Compound  Space group  Case  observed  Theory  Volume [Å³ per atom]
Bi3InTe6  P3m1  -  -  r2SCAN+rVV10  35.6
Zn₂VHf  P4/nmm  -  -  DFT (r2SCAN)  15.8
copper aluminum disulfide  P4̄m2  spin-paired calculation  CuAlS2 (I-42d): volume 18.38 Å³/atom (diffraction)  r2SCAN+rVV10  18.1
RuAu₂O₆  P2₁/m  -  -  DFT (r2SCAN)  16.7